With r2SCANh, we obtain for Ba4SrO5 (I4/m) a calculated direct gap E<sub>g</sub>^dir of 3.28 eV, a calculated SOC-corrected band gap of 3.24 eV, a crystallographic density D<sub>x</sub> of 5.85 g cm⁻³ and an energy above the lowest-energy combination of other phases of 15 meV per atom.

Calculations on GaAg<sub>2</sub>BS<sub>4</sub> (I-4, #82) with HSE06 yield a ΔE<sub>f</sub> of -0.48 eV atom⁻¹.

Calculations on the Pd<sub>6</sub>MnTa(111) surface (P4/mmm, #123) with r2SCAN yield a surface formation energy of 1.98 J m-2.

With phonons alone in r2SCAN, at 300 K, we obtain for Pd<sub>5</sub>La (P6/mmm, #191) (spin-orbit: if heavy) an intrinsic (phonon-limited) resistivity ρ at 300 K of 47.74 micro-ohm cm and an electron mean free path at 300 K of 3.4 nm.

Calculations on Nb<sub>3</sub>HfC<sub>4</sub> (Pm-3m, #221) with phonons alone in r2SCAN, at 300 K yield an electron MFP at 300 K from r²SCAN of 3.8 nm.

Calculations on Ta<sub>2</sub>Fe<sub>2</sub>LaSr<sub>3</sub>O<sub>12</sub> (P1, #1) with r2SCAN+U yield a maximum zone-center phonon frequency without the nonanalytic correction of 802 cm⁻¹, a relative contribution of the strongest band to the total infrared intensity of 12 %, an integrated intensity of the strongest infrared band of 2650 km/mol per formula unit, a total IR intensity per unit volume of 87.99 km/mol per Å³ and a position of the strongest IR band of 226 cm⁻¹.

Calculations on zinc blende aluminum antimonide with HSE06 yield a lattice thermal conductivity (LTC) along the highest-LTC direction, HSE06-BTE, 300 K of 60.69 W/m-K.

As measured, TiSi (Pnma) has a formation enthalpy of -159 kJ/mol. Calculations on titanium monosilicide (Fm-3m, #225) with r2SCAN yield a ΔE<sub>f</sub> of -0.46 eV atom⁻¹.

With r2SCAN+rVV10, we obtain for sodium aurate (Cmcm, #63) a volume of 14.2 Å³ per atom.

Calculations on K2S (Fm-3m) with r2SCAN yield a TD-DFT optical penetration depth δ<sub>p</sub> at λ = 30.4 nm of 55.0 nm, a TD-DFT optical penetration depth δ<sub>p</sub> at λ = 58.4 nm of 14.9 nm, a TD-DFT reflectivity R at λ = 30.4 nm of 0.55 % and a TD-DFT reflectivity R at λ = 58.4 nm of 2.4 %.

With r2SCAN, we obtain for Ga3SiCN3 (Pm) a crystallographic density D<sub>x</sub> of 5.48 g cm⁻³, an energy above the lowest-energy combination of other phases of 52 meV per atom and an atomisation energy per atom of 4.99 eV atom⁻¹.

With r2SCAN, we obtain for normal spinel magnesium aluminate a κ<sub>lat</sub> along the highest-conductivity axis (T = 300 K, r²SCAN) of 35.72 W/m-K.

With derived from AMSET without the carriers' screening of phonons (r2SCAN's bands fitted to HSE06's, with spin-orbit coupling), and from the phonons' Boltzmann equation (r2SCAN), we obtain for ordered BeSn<sub>0.5</sub>Ge<sub>0.5</sub>P<sub>2</sub> (I-4, #82) a dimensionless figure of merit at 900 K, optimised over electron concentration, with the phonon thermal conductivity scaled from 300 K of 0.318.

With r2SCAN, we obtain for TiGe<sub>2</sub>O<sub>6</sub> (P4<sub>2</sub>/mnm, #136) a total magnetic moment per atom of 0.00 μB per atom.

With r2SCAN, we obtain for TbPr<sub>3</sub>O<sub>6</sub> (R-3, #148) (remark: 4f levels left out) a calculated bandgap energy of 4.39 eV.

With r2SCAN, we obtain for the AlCdSbTe(10-14) surface (R3m, #160) a surface formation energy of 0.58 J m-2.

Calculations on Na<sub>4</sub>Ge<sub>2</sub>Te<sub>5</sub> (P-1, #2) with r2SCAN yield a total magnetic moment per atom of 0.00 μB per atom.

With PBEsol, we obtain for SnSc<sub>2</sub>P (R-3m, #166) an electrical resistivity of a square nanowire 8 nm wide at 300 K of 43.2 micro-ohm cm.

With r2SCAN, we obtain for Ni3Sb (Pmmn) a crystallographic density D<sub>x</sub> of 9.87 g cm⁻³, an energy above the lowest-energy combination of other phases of 27 meV per atom, an atomisation energy per atom of 4.23 eV atom⁻¹ and a D(E<sub>F</sub>) of 0.70 per eV per atom.

Measurements on AlAs (F-43m) find a volume of 22.67 Å³/atom (diffraction). With PBEsol, we obtain for zinc blende aluminum arsenide a volume of 22.9 Å³ per atom.

With r2SCAN, we obtain for CdErCsTe<sub>3</sub> (Cmcm, #63) (remark: 4f levels left out) a calculated direct gap E<sub>g</sub>^dir of 1.95 eV.

Calculations on Y4Mg3Sn (R-3m) with r2SCAN yield a total magnetic moment per atom of 0.00 μB per atom.

Calculations on GaMnGe (P4/nmm, #129) with r2SCAN+DMFT at 600 K with a fixed double counting, paramagnetic, from the conductivity under 0.5 eV yield a ħω_p (DMFT, σ(ω) integrated from 0 to 0.5 eV) of 3.05 eV.

Calculations on Hf2Zr3N4 (P-3m1) with r2SCAN, quasi-harmonic to first order yield an average linear CTE at 300 K (r2SCAN) of 6.4 10⁻⁶/K, an average linear thermal expansion coefficient from 300 to 1000 K calculated with r2SCAN of 7.4 10⁻⁶/K, a r2SCAN Grüneisen parameter γ at 300 K of 1.65 and a r2SCAN thermal pressure coefficient at 300 K of 4.27 MPa/K.

With r2SCAN+rVV10, we obtain for the InZr<sub>3</sub>(001) surface (P4/mmm, #123) a surface formation energy of 1.78 J m-2.

Calculations on the InCrB<sub>2</sub>O<sub>6</sub>(10-14) surface (R-3, #148) with r2SCAN+U yield a valence band maximum below the vacuum level of 6.73 eV.

Calculations on AlMg<sub>2</sub>CuSe<sub>4</sub> (I-42m, #121) with r2SCAN yield a ΔE<sub>f</sub> of -1.10 eV atom⁻¹.

With r2SCAN, we obtain for Sc<sub>2</sub>GeTe<sub>4</sub> (C2/m, #12) (temperature: 300) a r2SCAN BTE lattice thermal conductivity along c at 300 K of 0.92 W/m-K.

When Ta2Se (P4/nmm) is measured, the volume is 18.67 Å³/atom (diffraction). With r2SCAN+rVV10, we obtain for Ta<sub>2</sub>Se (P4/nmm, #129) a volume of 18.9 Å³ per atom.

With r2SCAN, we obtain for Yb2V2O7 (Fd-3m) a volume of 11.1 Å³ per atom.

With G0W0 from r2SCAN, we obtain for SnO<sub>5</sub>S (C2/c, #15) a calculated G0W0 direct quasiparticle gap of 6.12 eV.

With r2SCAN, we obtain for W4Ni2C (Fd-3m) a volume of 12.7 Å³ per atom.